PBEsol gives bcc Ge a volume of 18.4 A^3/atom. Measurements on Ge (Fd-3m) find a volume of 22.64 Å³/atom (298 K, diffraction).

rMS-RPBEl gives tetragonal ZnAlAg2Pd4 in P4/mmm a volume of 15.0 A^3/atom.

HSE06 predicts that tetragonal Ni2PtMn in P4/mmm (at a pressure of 2.5 GPa) has a volume of 13.1 A^3/atom.

LDA+U predicts that C8H24N6NiO4 in P-1 has a volume of 7.2 A^3/atom. In the lab, C8H24N6NiO4 (P-1) shows a volume of 8.43 Å³/atom (296 K, diffraction).

MS-B86bl gives monoclinic Cr2Y2C3 in C2/m ((001) biaxial strain, ε = +2%) a volume of 13.8 A^3/atom.

r2SCAN+D3(BJ) gives monoclinic TiWS4 in Cm a volume of 18.4 A^3/atom.

r2SCAN+rVV10 predicts that monoclinic GeSbS in C2/m has a volume of 26.0 A^3/atom.

r2SCAN gives hexagonal AmBr3 in P63/m a volume of 30.1 A^3/atom.

PBEsol predicts that rhombohedral Co4CdMg2O7 in R3m has a volume of 11.8 A^3/atom.

HSE12s gives monoclinic CuIn4O7 in C2/m a volume of 13.4 A^3/atom.

r2SCAN+D3(BJ) gives HfSnTe4 in P-3m1 a volume of 31.9 A^3/atom.

r2SCAN predicts that tetragonal ZnPt3Sc4 in P4/mmm ((001) biaxial strain, ε = -0.8%) has a volume of 17.7 A^3/atom.

MACE-MPA-0 (machine-learned potential) predicts that monoclinic Au9CoAg2 in C2/m has a volume of 17.5 A^3/atom.

SCAN gives trigonal ordered Si0.25Ge0.75 in P3m1 ((0001) biaxial strain, ε = +3%) a volume of 23.2 A^3/atom.

r2SCAN predicts that tetragonal BiSnIn in I4mm has a volume of 28.6 A^3/atom.

LDA gives rhombohedral ordered Sn0.5Ge0.5Se0.5Te0.5 in R3m (+2% uniaxial deformation along [0001]) a volume of 26.2 A^3/atom.

HSE06 predicts that orthorhombic In3RbI4 in Cmmm has a volume of 45.6 A^3/atom.

optB88-vdW gives monoclinic HgCd5O6 in C2/m ((001) biaxial strain, ε = +0.8%) a volume of 13.6 A^3/atom.

PBEsol gives monoclinic Al3Cu2CoTaScLi in Pm ((001) biaxial strain, ε = -1.6%) a volume of 14.6 A^3/atom.

SOGGA predicts that trigonal HgCd5Se4Te2 in P3m1 has a volume of 30.0 A^3/atom.

HSE06 gives cubic AlKFr2Cl6 in Fm-3m a volume of 31.3 A^3/atom.

PET-MAD-S 1.6 (machine-learned potential) predicts that tetragonal Nb5Ta2 in I4/mmm ((001) biaxial strain, ε = -2%) has a volume of 18.0 A^3/atom.

PBEsol predicts that tetragonal In5Co4Fe in P4/mmm has a volume of 14.8 A^3/atom.

r2SCAN gives Cd2Zn3Ga3 in R32 (+2% biaxial strain in the (0001) plane) a volume of 17.9 A^3/atom.

r2SCAN gives orthorhombic W13Ta3 in Amm2 a volume of 16.3 A^3/atom.

optPBE-vdW gives hexagonal PdLaCu in P-62m a volume of 21.5 A^3/atom.

r2SCAN gives Sr2PbSb2 in Cmc21 a volume of 35.8 A^3/atom.

PBEsol gives orthorhombic RuPd3Co4 in Immm a volume of 12.5 A^3/atom.

EAM (force field) gives tetragonal Cu3Pt4Co in I4/mmm a volume of 12.8 A^3/atom.

PET-OMat-S (machine-learned potential) gives CuCd2GaSe4 in Pmn21 a volume of 26.0 A^3/atom.

rVV10 gives C6H7N3OS in P21/c (at 4 GPa) (remark: doubtful: the cell isn't fully relaxed) a volume of 8.7 A^3/atom. In experiments on C6H7N3OS (P21/c) at ambient pressure, the volume is 10.95 Å³/atom (293 K, diffraction).

PBEsol predicts that LaYO3 in P3m1 has a volume of 14.6 A^3/atom.